Calculated properties

[GGA-PBE] NiHfF6 in Fm-3m: volume = 16.2 Å³ per atom
[GGA-PBEsol] indium phosphide InP: electron effective mass = 0.05 electron masses; vs measured: electron mass = 0.077 m_e (conductivity)
[GGA-PBE] Sr2BiTaO6 in P4/mmm: volume = 15.7 Å³ per atom
[GGA-PBEsol] ordered Sc0.5In0.25Al0.25N in P4/mmm: elastic constant C13 = 122.0 GPa, elastic constant C33 = 335.6 GPa, elastic constant C44 = 150.9 GPa, Poisson's ratio (Hill average) = 0.219, longitudinal speed of sound in a polycrystal = 8.429 km/s, transverse speed of sound in a polycrystal = 5.058 km/s
[GGA-PBE] Pt-Pd compound PtPd2 in P-3m1: density = 14.71 g/cm³, mean distance to the nearest neighbour = 2.781 Å, lattice constant a = 2.787 Å, lattice constant c = 6.847 Å, mean distance from the Pd site to its 12 nearest neighbours = 2.788 Å
[PBEsol0] rubidium bismuth oxide RbBiO2 in C2/c: calculated smallest direct gap = 3.840 eV
[PW91] AgMgHBr2 in P2/m (remark: doubtful): hole mass (harmonic mean over directions) = 0.902 m_e
[HSE06@PBE] Y3GaN4 in P3m1, at 8 GPa: calculated smallest direct gap = 1.711 eV
[vdW-DF-cx] BiSbSe3 in R3m, at 4 GPa: volume = 25.1 Å³ per atom
[PET-OMat-S (machine-learned potential)] FeCo3S8 in R-3: volume = 13.7 Å³ per atom
[GGA-PBE] ordered Hf0.25Ti0.25Zr0.5O2 in I-42m: calculated band gap = 3.38 eV
[r²SCAN] antifluorite Mg2Pb (remark: without LO-TO splitting): highest zone-center phonon = 216 cm⁻¹
[MACE-MPA-0 (machine-learned potential)] ordered Si0.5Ge0.5 in Ama2, uniaxial [010] strain of +2%: volume = 21.9 Å³ per atom
[PBE0] BaTiO3 in Amm2, +1% biaxial strain in the (001) plane: calculated band gap = 4.26 eV; vs measured: unstrained BaTiO3 (P4mm): band gap = 3.2 eV
[PET-OMat-S (machine-learned potential)] InMnO3 in P63/mmc, -0.8% biaxial strain in the (0001) plane (remark: not the ground state): energy relative to the unstrained cell = 1.325 meV/atom, mean in-plane stress, positive in tension = -2.204 GPa
[GGA-PBEsol] ordered Cd0.375Hg0.375Zn0.25Se in Cmm2, +1.6% isotropic strain within the (001) plane: lowest optical phonon at the zone centre (negative if imaginary) = 22.84 cm⁻¹
[GGA-PBEsol] TiO2 in P3221 (remark: without LO-TO splitting): highest zone-center phonon = 975 cm⁻¹; vs measured: TiO2 (rutile, P42/mnm): highest zone-centre phonon = 826 cm⁻¹ (B2g, highest Raman-active mode)
[r²SCAN] Mn-Co-Pd compound MnCo2Pd5 in Pm: magnetic moment = 1.17 μB per atom
[GGA-PBE] ordered Cd0.5Mg0.5Cl2, 2D form, biaxial strain ε∥ = +0.8%: energy relative to the unstrained cell = 0.234 meV/atom, mean in-plane stress, positive in tension = 0.338 N/m
[GGA-PBEsol] scandium indium oxide ScInO3 in R3c: bulk modulus = 175 GPa
[CHGNet 0.3.0+D3(BJ) (machine-learned potential)] hafnium titanium vanadium oxide Hf2TiVO8 in Cm, uniaxial [001] strain of -2.25%, laterally clamped: energy relative to the unstrained cell = 5.576 meV/atom, uniaxial stress, positive in tension = -6.235 GPa
[RPBE] AuCrO2 in C2/m: electron effective mass = 0.79 electron masses
[r²SCAN] ordered Sn0.125Ge0.875 in P3m1 (remark: doubtful: it includes the strain energy of another functional's geometry): formation energy = 0.04 eV per atom
[GGA-PBE] CaIrSi3 in I4mm: density of states within about 0.2 eV of the Fermi level = 0.383 states/eV per atom
[MACE-MPA-0 (machine-learned potential)] Ge2COS in Cc: volume = 17.8 Å³ per atom
[HSE06] strontium titanium manganese oxide Sr2TiMnO6 in P4/mmm (remark: not the ground state): largest spin moment on one atom = 2.784 μB
[GGA-PBEsol] Mg2CdZn5O8 in Cm: hole mass (harmonic mean over directions) = 0.689 m_e
[r²SCAN] ordered WSSe0.75Te0.25 in Pm: calculated band gap = 1.05 eV
[rigid-ion Morse (force field)] ordered Zr0.25Ti0.75O2 in Immm: volume = 11.1 Å³ per atom
[PET-OMAD-S (machine-learned potential)] Nb-Al compound Nb3Al5 in Pmmm: bulk modulus = 129 GPa
[PET-OMat-S (machine-learned potential)] La-Zn compound La2Zn17 in R-3m: volume = 16.9 Å³ per atom; vs measured: volume = 16.89 Å³/atom (diffraction)
[GGA-PBEsol] PdPtNi2 in P2/m: density = 13.54 g/cm³, mean distance to the nearest neighbour = 2.594 Å, lattice constant a = 4.451 Å, lattice constant b = 2.663 Å, lattice constant c = 4.616 Å, β of the conventional cell = 110.2 °